When Se1 Te3 Ti1 W1 (space group P3m1, No. 156) is calculated with rVV10, the V/N is 26 A^3/atom.

When In1 W1 Zr2 (space group P4/mmm, No. 123) is calculated with HSE06, the V/N is 20 A^3/atom.

We ran r2SCAN+rVV10 on TaNb2SiC4 (space group P3m1) and found that its V/N is 13 A^3/atom.

When zincblende MgSe (ε$_{biax}$ = +2.4% in the (111) plane) is calculated with PBEsol, the V/N is 27 A^3/atom.

When Ag1 Sn2 (space group I4/mcm, No. 140) is calculated with r2SCAN+SOC, the V/N is 24 A^3/atom.

We ran r2SCAN+rVV10 on Hg2 Mg2 Se1 Te3 (space group P$\bar{4}$m2, No. 115) and found that its V/N is 33 A^3/atom.

We ran PBEsol on wurtzite BeO (under uniaxial strain of +3.6% in the [1$\bar{1}$00] direction) and found that its V/N is 7 A^3/atom. Experiment gives unstrained BeO (P63mc) a volume of 6.90 Å³/atom (diffraction).

When Ge3 Ir1 Sr1 (space group Fmm2, No. 42) is calculated with optB86b-vdW, the V/N is 21 A^3/atom.

We ran rMS-RPBEl on Se1 Te2 Zr3 (space group R32, No. 155) and found that its V/N is 23 A^3/atom.

When B1 Mg2 Pd2 Pt4 (space group I4/mmm, No. 139) is calculated with r2SCAN, the V/N is 15 A^3/atom.

When Fe1 Nb1 Pt2 (space group P4/mmm, No. 123) is calculated with r2SCAN, the V/N is 15 A^3/atom.

We ran LDA on MgCd2ZnS4 (space group Pm) and found that its V/N is 22 A^3/atom.

We ran PET-MAD-S 1.6 (machine-learned potential) on Mg2 Sn2 Sr1 (space group I4/mmm, No. 139) and found that its V/N is 29 A^3/atom.

When Nb1 Pt3 Ta1 (space group Cmcm, No. 63) is calculated with PET-OMAD-S (machine-learned potential), the V/N is 16 A^3/atom.

We ran r2SCAN+rVV10 on As4 Nb1 Se4 Ta3 (space group Pm, No. 6) and found that its V/N is 19 A^3/atom.

When P2 Ti1 W1 (space group P$\bar{3}$m1, No. 164) is calculated with HISS, the V/N is 14 A^3/atom.